compound & space group & system & theory & bulk modulus K [GPa] & expt. \\
\hline
MgSmN2S & P4/nmm & - & r²SCAN+rVV10 & 46 & - \\
Hg2CeF8 & I-42m & - & r²SCAN+rVV10 & 92 & - \\
CaSr3Si8 & R32 & - & r2SCAN & 65 & - \\
Li4TeO5 & I4/m & - & r2SCAN & 69 & - \\
GdBS3 & P-1 & - & r2SCAN & 51 & - \\
CoAsS & Pmn2_1 & - & PBE & 135 & - \\
Al2Ru2LaB & P4/mmm & - & PBE & 134 & - \\
Ir4Rh3V & P4/mmm & - & r2SCAN & 327 & - \\
Ag3Pd2Ba & P6/mmm & - & r2SCAN & 83 & - \\
HgNa2Se2 & Ibam & - & r²SCAN+rVV10 & 26 & - \\
HgBaSe2 & Pmc2_1 & - & r²SCAN+rVV10 & 35 & - \\
VLaO4 & P3_121 & - & r2SCAN & 40 & VLaO4 (P21/c): bulk modulus 106 GPa (equation of state) \\
K2Te5 & C2/m & - & r²SCAN+rVV10 & 20 & - \\
Ni5Gd & P6/mmm & - & r2SCAN & 163 & - \\
ThCl2F2 & Cmcm & - & r²SCAN+rVV10 & 38 & - \\
Ta2HfCaN5 & Cmcm & NSP calculation & PBE & 205 & - \\